Calculated properties

Formula, Space group, System, Theory, Remark, Result, lab value
W₃VCN, Imm2, ε_biax = -1.5% in the (010) plane, PET-MAD-S 1.6 (machine-learned potential), without LO-TO splitting, highest optical phonon frequency at Γ 770 cm^-1, -
CdHg₂S₃, Cmc2₁, -, DFT-r2SCAN, -, lattice parameter along the a axis 12.54 Å; b-axis length 7.244 Å; lattice parameter c 6.822 Å; D_calc 6.534 g cm⁻³; average nearest-neighbor distance 2.550 Å; average distance from S to its 4 nearest neighbors 2.560 Å, -
BaSrBiInS5, Cmc21, -, AM05, doubtful: it includes the strain energy of another functional's geometry, enthalpy of formation -1.4 eV per atom, -
Ba2CN2Cl2, C2/m, -, DFT-r2SCAN, -, enthalpy of formation -1.9 eV per atom, -
Ti₂TaV₃C₄, C2, -, DFT-PBEsol, doubtful: it relaxed to a cell whose proportions differ from the given one's by over 8%, mean density of states in a window of roughly ±0.4 eV centred on E_F 0.445 states/eV per atom; Voigt–Reuss–Hill shear modulus 140.4 GPa; Young's modulus E in the Hill approximation 346.4 GPa; highest Γ-point phonon frequency of the simulation cell 772.4 cm^-1; alloy formation enthalpy from the Immm parent compounds TiTa₂C₂ and TiV₂C₂ 17.99 meV/atom; ν_H 0.233, -
L12 MnPt3, Pm-3m, "+2% biaxial strain in the (111) plane, other dimensions held", PBEsol+DMFT, -, maximum long-time d-shell magnetic moment in the paramagnetic phase 4.036 Bohr magnetons; maximum short-time (τ = 0) d-shell moment 4.132 Bohr magnetons, -
MnAl₂S₂Se₂, P1, -, DFT-HSE06, -, highest Γ-point phonon frequency of the simulation cell 431.2 cm^-1; largest local magnetic moment (spin contribution) 4.501 Bohr magnetons, -
Sr₂PbO₄, P2₁/m, -, r2SCAN+rVV10, doubtful, direction-averaged hole mass m_h (harmonic mean) 1.688 m0, -
ScWN3, Pmc21, -, RPA@r2SCAN, -, enthalpy of formation -0.9 eV per atom, -
Ag2AlGaSSe3, P1, -, DFT-r2SCAN, -, frequency of the lowest Γ-point optical mode (negative values denote imaginary frequencies) 25.02 cm^-1, -
ordered Sc₀.₅Ga₀.₂₅Al₀.₂₅N, I4̄, ε_biax = +1.6% in the (001) plane, DFT-PBEsol, -, average volume per atom 13 A^3/atom, -
Si, Cmmm, -, WC, -, mean density of states in a window of roughly ±0.4 eV centred on E_F 0.365 states/eV per atom, -
In₂PBi, I4̄2d, -, DFT-r2SCAN, -, lattice parameter along the a axis 6.341 Å; lattice parameter c 12.50 Å; D_calc 6.205 g cm⁻³; average nearest-neighbor distance 2.664 Å; average distance from In to its 4 nearest neighbors 2.742 Å, -
Pt₂Pd₃, I4/mmm, ε_biax = +1% in the (110) plane, EAM (force field), -, average volume per atom 15 A^3/atom, -
BeO, F-43m, -, Tersoff (force field), -, average volume per atom 7 A^3/atom, BeO (P63mc): volume 6.90 Å³/atom (diffraction)
BeCdHgTe₃, Cm, -, PBEsol+D3, -, conduction-band effective mass 0.07 m0, -